{"compound": "K2SrH2Cl2", "space_group": "P4/mmm", "system": "at 4 GPa", "method": "PBE+D3(BJ)", "mean atomic volume [Å³/atom]": 23.7}
{"compound": "GeSi₃C₃Sn", "space_group": "P3m1", "method": "PBE+D3(BJ)", "mean atomic volume [Å³/atom]": 13.9}
{"compound": "GeSi₉", "space_group": "I4̄m2", "system": "-0.8% uniaxial strain along [100]", "method": "GFN1-xTB (tight binding)", "mean atomic volume [Å³/atom]": 22.1}
{"compound": "Fe₂PtNi", "space_group": "I4/mmm", "method": "DFT (PBE)", "mean atomic volume [Å³/atom]": 12.7}
{"compound": "K", "space_group": "Im-3m", "method": "rev-vdW-DF2", "mean atomic volume [Å³/atom]": 72.0, "measured": "volume 71.77 Å³/atom (66 K, diffraction)"}
{"compound": "CaSrHf₂O₆", "space_group": "P4/mmm", "method": "r2SCAN meta-GGA", "remark": "doubtful", "mean atomic volume [Å³/atom]": 13.7}
{"compound": "RbGeI3", "space_group": "Pm-3m", "method": "DFT (PBEsol)", "mean atomic volume [Å³/atom]": 40.0, "measured": "volume 43.07 Å³/atom (diffraction)"}
{"compound": "Sr₂ScTaO₆", "space_group": "Pmm2", "method": "SCAN", "mean atomic volume [Å³/atom]": 13.3}
{"compound": "wurtzite AlN", "space_group": "P63mc", "system": "+0.5% biaxial strain in the (0001) plane", "method": "r2SCAN+D3(BJ)", "mean atomic volume [Å³/atom]": 10.4, "measured": "unstrained AlN (P63mc): volume 10.43 Å³/atom (diffraction)"}
{"compound": "Sr2ZrHfO6", "space_group": "Pmm2", "method": "DFT (PBEsol)", "mean atomic volume [Å³/atom]": 14.0}
{"compound": "Ag₆InSi", "space_group": "P4/mmm", "system": "+1.5% biaxial strain in the (001) plane", "method": "r2SCAN meta-GGA", "mean atomic volume [Å³/atom]": 17.7}
{"compound": "Ni₄B₃", "space_group": "C2/c", "method": "vdW-DF-C09", "mean atomic volume [Å³/atom]": 8.4, "measured": "volume 8.52 Å³/atom (diffraction)"}